First-principles data

r2SCAN+rVV10 run on BeGaAlTe4 (I-4) finished: V/N = 29 Å³/atom
DFT (r2SCAN) run on tetragonal La2Th3P5 (I4/mmm, #139) finished: V/N = 26 Å³/atom
DFT (r2SCAN) run on monoclinic Cs2TlGdO4 (P2_1, #4) finished: V/N = 23 Å³/atom
DFT (r2SCAN) run on orthorhombic Lu2Ni2Pb (Cmmm, #65) finished: V/N = 20 Å³/atom
r2SCAN+U run on tetragonal LiNi2FeO4 (I4/mmm, #139) finished: V/N = 9 Å³/atom
r2SCAN+U+rVV10 run on monoclinic TiICl2 (C2/m, #12) finished: V/N = 28 Å³/atom
DFT (r2SCAN) run on tetragonal UAu4Al4 (I4/mmm, #139) finished: V/N = 19 Å³/atom
DFT (PBE) run on orthorhombic thallium oxyfluoride (Fddd, #70) finished: V/N = 14 Å³/atom
DFT (PBE) run on cubic VFe2Co (Fm-3m, #225) finished: V/N = 12 Å³/atom
DFT (r2SCAN) run on cubic YPd (Pm-3m, #221) finished: V/N = 21 Å³/atom
r2SCAN+D4 run on 2H-MoTe2 (P63/mmc) finished: V/N = 28 Å³/atom; vs lab value: volume 24.96 Å³/atom (diffraction)
DFT (PBE) run on rhombohedral Sc2Be17 (R-3m, #166) finished: V/N = 9 Å³/atom